Computed values

When unstrained Ge (diamond type, Fd-3m) is measured, the highest zone-centre phonon is 301 cm⁻¹ (Raman scattering). 4H-Ge (space group P6₃/mmc, #194) (biaxially strained by +2% in the (0001) plane, cell otherwise fixed) was studied in GFN1-xTB (tight binding) (remark: without LO-TO splitting), where its ω_max(Γ) equals 207 cm-1.
LaMg₂O₆Sb (space group R-3, #148) was studied in MACE-MPA-0 (machine-learned potential), where its formation energy equals -2.57 eV/atom.
Experimentally, unstrained SnS2 (CdI2 type (C6), P-3m1) has a smallest direct gap of 2.88 eV (direct transition, optical absorption). 2H-SnS2 (space group P-3m1) (+1.6% biaxial strain in the (0001) plane) was studied in GW (G0W0@LDA), where its computed minimum direct energy gap equals 2.120 eV.
Experimentally, HgTe (F-43m) has a volume of 34.01 Å³/atom (diffraction). HgTe (space group P3₂21, #154) was studied in WC, where its average volume per atom equals 29.9 Å3/atom.
orthorhombic BF₄Na (strained +3.6% in shear between [010] and [001]) was studied in HSE06@PBE, where its computed bandgap energy equals 10.28 eV.
SnSi4C5 (space group I-4m2) (+1.5% biaxial strain in the (001) plane) was studied in MACE-MPA-0 (machine-learned potential), where its strain-induced change in total energy equals 4.744 meV atom⁻¹ and its mean in-plane stress (negative in compression) equals 4.332 GPa.
A sheet of GaS was studied in RPBE, where its ionization potential (IP) equals 6.19 eV.
Experiment gives unstrained CoAl (B2, Pm-3m) a density of 6.14 g/cm³ (from lattice parameters). Within PBEsol, CoAl (space group R-3m) (-0.75% uniaxial strain along [11-20]) is found to have a unit-cell parameter c of 11.52 Å, a density of 5.987 g/cm3, a mean nearest-neighbour distance of 2.461 Å, a shortest Al–neighbor distance in the first coordination shell of 2.461 Å, a longest Al bond length in the first coordination shell of 2.684 Å and a strain averaged over the two transverse directions of 0.242 %.